DFT results

[PBEsol] triclinic Ga₂HgO₂Se₂ [P1, no. 1]: volume = 19.7 Å³/atom
[PBEsol] monoclinic Ag₂AuTe₂ [C2/m, no. 12], +2.4% (010) biaxial strain: volume = 23.9 Å³/atom
[SevenNet-l3i5+D3(BJ) (machine-learned potential)] MgLaYO4 [Aem2]: volume = 13.1 Å³/atom
[MACE-MPA-0 (machine-learned potential)] GaAl2B2Sb5 [R3m], at 6 GPa: volume = 23.1 Å³/atom
[PET-OMat-S (machine-learned potential)] trigonal Al₂C₂MoV₃ [P3m1, no. 156]: volume = 12.4 Å³/atom
[LDA] rhombohedral CdF₃Na [R3c, no. 161]: volume = 13.2 Å³/atom
[PBEsol] tetragonal Si₄TaZr₅ [P4/m, no. 83]: volume = 17.7 Å³/atom
[MACE-MPA-0 (machine-learned potential)] tetragonal ordered Cd₀.₂Zn₀.₈O [I4/mmm, no. 139], -1% (001) biaxial strain: volume = 10.9 Å³/atom
[PBEsol] tetragonal Ca₂O₄Pb [I4/mmm, no. 139]: volume = 15.0 Å³/atom; vs experimental value: Ca2O4Pb (Pbam): volume = 13.73 Å³/atom (diffraction)
[PBEsol] YTiF6 [Fm-3m]: volume = 17.5 Å³/atom
[PBEsol0] rhombohedral Al₆MoO₁₂ [R3̄, no. 148]: volume = 8.8 Å³/atom
[PET-MAD-S 1.6 (machine-learned potential)] Cs2PtI6 [Fm-3m]: volume = 42.4 Å³/atom; vs experimental value: volume = 40.73 Å³/atom (diffraction)
[r2SCAN] tetragonal Co₄Ni₃Pd₂Pt [P4mm, no. 99]: volume = 12.2 Å³/atom
[MACE-MPA-0 (machine-learned potential)] RbAg2AuS2 [C2/c]: volume = 30.9 Å³/atom
[PBEsol] high-temperature tetragonal La₂NiO₄ (remark: doubtful): volume = 12.9 Å³/atom; vs experimental value: volume = 13.61 Å³/atom (diffraction)
[PBEsol] orthorhombic AlFeMn₂Ta₂ [Cmcm, no. 63]: volume = 13.3 Å³/atom
[MACE-MPA-0 (machine-learned potential)] HfMo2CrN4 [P3m1]: volume = 10.2 Å³/atom
[SevenNet-0 (machine-learned potential)] tetragonal Ba₂S₂Te₂Zr [I4/mmm, no. 139], +1.5% strain applied along the [001] axis: volume = 32.7 Å³/atom
[SG4] BaTa4C6 [P4/mmm], +1% uniaxial strain along [110]: volume = 14.8 Å³/atom
[r2SCAN] triclinic Ag₂Mo₂O₇ [P1̄, no. 2], -1% (100) biaxial strain: volume = 13.3 Å³/atom; vs experimental value: unstrained Ag2Mo2O7 (P-1): volume = 13.37 Å³/atom (diffraction)
[r²SCAN+D3(BJ)] monoclinic SeTeW [C2/m, no. 12], C2/m-type order, 55% pairs of dissimilar atoms: volume = 23.2 Å³/atom
[SevenNet-0 (machine-learned potential)] Ag2NiGeSe4 [Pmn21]: volume = 24.7 Å³/atom
[PBEsol] CuCoSn4 [I422]: volume = 18.8 Å³/atom
[PBEsol] tetragonal PdSb₃Sr [I4mm, no. 107]: volume = 26.6 Å³/atom
[SevenNet-0 (machine-learned potential)] Pd5Cu [P-6m2]: volume = 14.9 Å³/atom
[HSE06+D3] orthorhombic AsCI [Pmmn, no. 59]: volume = 39.0 Å³/atom
[PBEsol] rock-salt NV: volume = 8.4 Å³/atom; vs experimental value: volume = 8.79 Å³/atom (diffraction)
[HSE06+D3] thiourea phase I (CH₄N₂S): volume = 10.9 Å³/atom
[LDA] tetragonal CS₂ [P4₂/mnm, no. 136]: volume = 22.9 Å³/atom
[PET-OMAD-S (machine-learned potential)] tetragonal In₄NSb₃ [I4̄2m, no. 121]: volume = 28.4 Å³/atom
[r2SCAN] trigonal GaHSiSr [P3m1, no. 156], -2.4% (101̄0) biaxial strain: volume = 18.0 Å³/atom; vs experimental value: unstrained GaHSiSr (P3m1): volume = 19.00 Å³/atom (diffraction)
[MACE-MPA-0 (machine-learned potential)] SrZnGe2O6 [R-3]: volume = 13.7 Å³/atom